First-principles data

As2In6PSb3 [Cm, #8], +0.5% biaxial strain in the (100) plane
functional: MACE-MPA-0 (machine-learned potential)
volume: 27.1 Å³/atom

ordered W0.5Mo0.5Al5 [P312, #149], -1% biaxial strain in the (10-10) plane
functional: EAM (force field)
volume: 16.8 Å³/atom

ordered Cd0.5Zn0.5Se [R3m, #160]
functional: PBEsol
volume: 25.1 Å³/atom

GeSi3Sn2 [Imm2, #44], +2% biaxial strain in the (001) plane
functional: PBE
volume: 26.2 Å³/atom

Nb2S8SnW [C2/m, #12]
functional: PET-OMAD-S (machine-learned potential)
volume: 20.3 Å³/atom

Co2Ni3Si10 [I4/mmm, #139], -3% biaxial strain in the (001) plane
functional: PBEsol
volume: 12.4 Å³/atom

H5K3Zn [I4/mcm, #140], +0.75% biaxial strain in the (001) plane
functional: PET-MAD-S 1.6 (machine-learned potential)
volume: 17.3 Å³/atom
expt.: unstrained H5K3Zn (I4/mcm): volume = 17.83 Å³/atom (diffraction)

FK [Fm-3m, #225]
functional: PW91
volume: 19.8 Å³/atom
expt.: volume = 19.11 Å³/atom (diffraction)

N3Ta2W [P-62m, #189]
functional: PBE
volume: 11.4 Å³/atom

CoKO4 [I41/a, #88]
functional: AM05
volume: 16.5 Å³/atom

rock-salt BrNa [Fm-3m, #225]
functional: PW91
volume: 27.3 Å³/atom
expt.: volume = 26.65 Å³/atom (305 K, diffraction)

Al3C5Zr3 [P63/mmc, #194], +1% biaxial strain in the (0001) plane
functional: r2SCAN
volume: 12.4 Å³/atom